Calculated properties

TaW2 [Fmmm], (001) surface, 6.8 Å film by DFT-PBEsol -> DOS within ~0.2 eV of E_F 0.923 states/eV per atom
LaSbTe [P4/nmm], neutral La vacancy defect, supercell size: 24 atoms, reference: pure elements by DFT-PBEsol -> E_f 6.06 eV
BiSbTe3 [P2/m], sheet, 2-layer-thick film by SevenNet-l3i5+D3(BJ) (machine-learned potential) -> cleavage energy 0.45 J/m²
In2GaSbAs2 [P3m1], neutral native In interstitial, supercell size: 24 atoms, reference: pure elements by r2SCAN+rVV10 (remark: doubtful: it includes the strain energy of another functional's geometry) -> E_f 1.76 eV
HfSTe [P3m1], sheet, 3 layers by PBE+D3(BJ) -> cleavage energy 0.45 J/m²
Ga3AsSb2 [Cmc2_1], (110) surface, 8.3 Å thick by DFT-r2SCAN -> theoretical bandgap energy 1.33 eV
marcasite-type ruthenium diphosphide, Mn dopant on a Ru site, site fraction 1/8 by DFT-PBE -> substitutional energy 0.64 eV
TaNbP2O10 [P4mm], neutral Ta-on-P antisite, 28-atom cell by DFT-PBEsol -> theoretical widest DOS gap near the Fermi level E_F 3.201 eV, theoretical HOMO-LUMO energy gap ΔE_HL 3.201 eV
TaWSe4 [P-6m2], P dopant on a Se site (next to 3 W), site fraction 1/16 by DFT-PBEsol (remark: doubtful: it includes the strain energy of another functional's geometry) -> substitutional energy 1.13 eV
B1 lithium bromide by DFT-PBE -> volume per atom 20.9 Å^3/atom; vs observed: volume 20.81 Å³/atom (diffraction)
Ga3PAsSb [P3m1], (11-20) surface, 6.2 Å film by WC -> ionization potential (IP) 5.04 eV
zinc-blende CdSe [F-43m], (110) surface, 6.6 Å film by DFT-PBE -> E_vac − E_CBM 4.19 eV; vs observed: CdSe (hexagonal, P63mc): electron affinity 4.95 eV
strontium hydride chloride (SrHCl) [P4/nmm] by DFT-r2SCAN -> electron effective mass m* 0.56 m_0
Mn3Zn2Al [P4/mmm], (110) surface, 3.9 Å thick by AM05 (remark: doubtful: it includes the strain energy of another functional's geometry) -> surface energy 2.26 J/m²
InGaAlP3 [P3m1], Cd dopant on an In site, (0001) biaxial strain ε_∥ = +1% (ordered-cell indexing), 1 of 4 sublattice sites by DFT-PBE (remark: doubtful: it includes the strain energy of another functional's geometry) -> substitutional energy 0.87 eV
MgHgBr4, sheet by HSE06@PBE -> ionization potential (IP) 7.78 eV
WReO6 [P4/mbm], Ta dopant on a W site, site fraction 1/4 by DFT-PBEsol -> lattice parameter a 5.341 angstrom, c 7.607 angstrom, ⟨d⟩ from the doped site to its 6 NNs 1.958 angstrom, change in average atomic volume 0.594 %
TiAl2GaO6 [R3] by optB88-vdW (remark: doubtful: it includes the strain energy of another functional's geometry) -> ΔH_mix relative to TiAl3O6 (R3) and TiGa3O6 (R3) 9.540 meV atom⁻¹
TaWMo [Fmm2] by DFT-PBE -> volume per atom 16.6 Å^3/atom
ZrTa4C5 [C2/m], (100) surface, 9.1 Å thick by DFT-PBEsol -> mean nearest-neighbour (NN) spacing 2.106 angstrom, slab thickness between the outermost nuclei 7.955 angstrom, min. internuclear distance 2.008 angstrom
ZnGa2P2I2, sheet by PBE+D3(BJ) (remark: doubtful) -> E_vac − E_CBM 3.70 eV
AgGaSeTe [Cm], (010) surface, 7.9 Å thick by optB88-vdW (remark: doubtful: it includes the strain energy of another functional's geometry) -> surface energy 0.26 J/m²
LuCoMnSi2 [I-4m2], neutral Co vacancy defect, 25-atom simulation cell by DFT-PBE -> average nearest-neighbor outward relaxation at the defect site -0.083 angstrom, maximum displacement of a host atom from its unrelaxed position 0.083 angstrom
Sr3Hg2 [P4/mbm], neutral Sr vacancy defect (6-fold site), 30-atom simulation cell by DFT-PBE -> DOS within ~0.4 eV of E_F 0.848 states/eV per atom
HfZrS4 [I-4m2] by DFT-PBE -> formation energy per atom -1.46 eV per atom
La4BiSb [I4mm], neutral Bi vacancy defect, 30-atom simulation cell by DFT-PBEsol -> DOS within ~0.4 eV of E_F 1.325 states/eV per atom
W2SSe2Te [Cm] by GLLB-SC -> electron effective mass m* 0.54 m_0
Ta2Se5 [Pmmn], sheet, 2-layer-thick film by PBE+D3(BJ) -> orientationally averaged effective hole mass (harmonic average) 0.482 m_0
La2ScInO6 [P2_1/c] by SevenNet-0 (machine-learned potential) -> min. optical phonon freq. at Γ (imag. as negative) 72.81 cm-1
lutetium fluoride (LuF3) [P-3m1], (10-10) surface, 13.4 Å thick by DFT-PBEsol -> ionization potential (IP) 8.69 eV
PdPt3Ge4 [Pm] by r2SCAN+rVV10 (remark: doubtful: it includes the strain energy of another functional's geometry) -> ΔH_mix relative to PtGe (Pnma) and PdGe (Pnma) -10.00 meV atom⁻¹
Mn3NiF8 [P2/m] by DFT-HSE06 -> theoretical widest DOS gap near the Fermi level E_F 4.288 eV, theoretical HOMO-LUMO energy gap ΔE_HL 4.288 eV, maximum local spin moment 4.639 μB